Simulation summary

* RbMgTlF4 (space group I4mm, no. 107), (001) plane strained biaxially by +2.4%, remaining dimensions unchanged: PBE0+SOC theoretical bandgap 5.98 eV
* PdTe (space group R3m, no. 160): HSE06 theoretical bandgap 0.00 eV [expt.: PdTe (P63/mmc): band gap = 0 eV (a metal, no gap)]
* Pt2Si (space group I4/mmm), +5.4% shear strain between [110] and [001]: MGGAC theoretical bandgap 0.00 eV
* CdSnTeO6 (space group P312, no. 149): SCAN+rVV10 theoretical bandgap 2.00 eV
* RbK2Cu3P2 (space group R-3m, no. 166): DD-RSH-CAM theoretical bandgap 2.65 eV
* ordered Si0.5Ge0.1Sn0.4 (space group R3m, no. 160): optB86b-vdW theoretical bandgap 0.00 eV
* Ga2InAs3 (space group P3m1, no. 156): AK13 theoretical bandgap 0.71 eV
* MnFe2In (space group Fm-3m, no. 225): HSE06 (remark: not the ground state) theoretical bandgap 0.00 eV